DFT results

Crystal, Symmetry, Case, expt., Method, Remark, Result
Ag1 Lu1 S2, "I41/amd, No. 141", +0.8% biaxial strain in the (100) plane, -, HSE06@PBE, -, calculated smallest direct gap 3.546 eV
willemite-II Si3N4, I-43d, -1.5% biaxial strain in the (110) plane, unstrained Si3N4 (P63/m): volume 10.42 Å³/atom (diffraction), DFT-PBEsol, -, volume 9.4 Å³ per atom
N1 Ta1, "P-6m2, No. 187", on the lattice of WN, -, DFT-PBE, without LO-TO splitting, highest zone-center phonon 576 cm⁻¹
Ni4GeSi3, Pm, -, -, DFT-PBEsol, -, volume 12.1 Å³ per atom
Ca1 Ga1 Pt1, "Pnma, No. 62", -, volume 20.14 Å³/atom (diffraction), DFT-PBEsol, -, volume 19.4 Å³ per atom
Mo2 Se7 Te1 W2, "P3m1, No. 156", -, -, DFT-PBE, doubtful: it includes the strain energy of another functional's geometry, formation energy -0.54 eV per atom
PdCuNiSn, Pmn21, -, -, MACE-MPA-0 (machine-learned potential), -, formation energy -0.23 eV per atom
N4 Ta3 W3, "P4mm, No. 99", -, -, LAK, doubtful: it includes the strain energy of another functional's geometry, formation energy -0.65 eV per atom
MnP-type VAs, Pnma, +3% biaxial strain in the (010) plane, -, DFT-PBE, -, volume 15.8 Å³ per atom
fluorite-type SnO2, Fm-3m, -, SnO2 (P42/mnm): volume 11.92 Å³/atom (diffraction), DFT-PBEsol, -, volume 11.0 Å³ per atom
Ag1 Co1 V1, "Imm2, No. 44", -1.5% biaxial strain in the (001) plane, -, DFT-PBE, doubtful, volume 13.9 Å³ per atom
vacancy-ordered double perovskite Cs2PdI6, -, -1% uniaxial strain along [110], -, MACE-MPA-0 (machine-learned potential), -, "energy relative to the unstrained cell 0.096 meV/atom; uniaxial stress, positive in tension -0.070 GPa"
Nb3 W1, "R-3m, No. 166", -, -, PET-OMAD-S (machine-learned potential), -, lowest optical phonon at the zone centre (negative if imaginary) 125.3 cm⁻¹
Hf2 O8 Ti1 W1, "C2/m, No. 12", +0.8% biaxial strain in the (010) plane, -, DFT (LDA), doubtful, density of states within about 0.4 eV of the Fermi level 0.523 states/eV per atom
In2 Pd1, "R3m, No. 160", on the lattice of AuIn2, -, DFT-PBE, -, mean distance to the nearest neighbour 2.814 Å; mean distance from the Pd site to its 6 nearest neighbours 2.816 Å
La3 O6 Sc1, "R3, No. 146", -, -, DFT-PBE, -, calculated smallest direct gap 3.849 eV